- Cu₄Mg₇GaAl₄Se₁₆ (No. 81): r²SCAN formation energy per atom -1.0 eV atom⁻¹
- ScZr₃C₃O (No. 38): r²SCAN formation energy per atom -1.5 eV atom⁻¹
- LiHoS₂ (No. 166): r²SCAN formation energy per atom -2.1 eV atom⁻¹
- Sc₂Ti₆C₇ (No. 12): revTPSS formation energy per atom -0.9 eV atom⁻¹
- Cs5Ti4O6F9 (P63/mmc), no spin: HSE06 formation energy per atom -3.1 eV atom⁻¹
- Nb₃Au (No. 223): r²SCAN formation energy per atom -0.1 eV atom⁻¹
- CeGdSb2 (R-3m): r²SCAN formation energy per atom -1.4 eV atom⁻¹
- CuMnS₂ (No. 160): r²SCAN formation energy per atom -0.7 eV atom⁻¹
- Mn₂AuTe₆ (No. 61): r²SCAN formation energy per atom -0.2 eV atom⁻¹
- Ag₂BiCuAl₄O₁₂ (No. 71): r²SCAN formation energy per atom -1.9 eV atom⁻¹
- ordered Ta₀.₅Nb₀.₅C (No. 194): r²SCAN formation energy per atom -0.7 eV atom⁻¹
- CoNi₂Ga₄ (No. 139): r²SCAN formation energy per atom -0.3 eV atom⁻¹
- Al₂GeTe (No. 122): HSE06+D3 formation energy per atom -0.2 eV atom⁻¹
- TiGaGe (No. 129): r²SCAN formation energy per atom -0.4 eV atom⁻¹
- Si₉O₁₇ (No. 71): r²SCAN formation energy per atom -2.9 eV atom⁻¹
- Ba₅PS₃ (No. 10): r2SCAN+rVV10 formation energy per atom -2.0 eV atom⁻¹
- CuSc₅O₈ (No. 5): HSE06 formation energy per atom -3.3 eV atom⁻¹
- CdI2-type SiS₂: optB86b-vdW formation energy per atom -0.6 eV atom⁻¹ [measured: SiS2 (Ibam): formation enthalpy = -250 kJ/mol (298 K, thermochemical tables)]
- Cs₃GeO₂F₃ (No. 108): HSE06 formation energy per atom -2.3 eV atom⁻¹
- LaAgO₂ (No. 166): HSE06 formation energy per atom -2.3 eV atom⁻¹
- MgRh₂Sn₂ (No. 164): HSE06 formation energy per atom -0.7 eV atom⁻¹
- Li₃CuAl₂O₄F₂ (No. 164): r²SCAN formation energy per atom -2.7 eV atom⁻¹
- Ni6B5 (Cmcm): r²SCAN formation energy per atom -0.2 eV atom⁻¹
- Heusler Pd2MnAl (Fm-3m): r²SCAN formation energy per atom -0.7 eV atom⁻¹
- Ca₅LaCu₁₆Al₇ (No. 123): r²SCAN formation energy per atom -0.2 eV atom⁻¹
- Y₅Si₃H (No. 193): r²SCAN formation energy per atom -0.8 eV atom⁻¹
- Li2ZnSnS4 (Pmn21): r2SCAN+rVV10 formation energy per atom -1.0 eV atom⁻¹
- AcNi2Sb2 (P4mm): r²SCAN formation energy per atom -0.6 eV atom⁻¹
- NaCd₂Ta₂N₅ (No. 36): r²SCAN formation energy per atom -0.7 eV atom⁻¹
- RbBi2 (Fd-3m): r2SCAN+rVV10 formation energy per atom -0.4 eV atom⁻¹
- Pd₁₂Cu₃Sb₄ (No. 176): r²SCAN formation energy per atom -0.3 eV atom⁻¹
- ordered Ba₀.₅Ca₀.₅WO₄ (No. 12): HSE06 formation energy per atom -2.6 eV atom⁻¹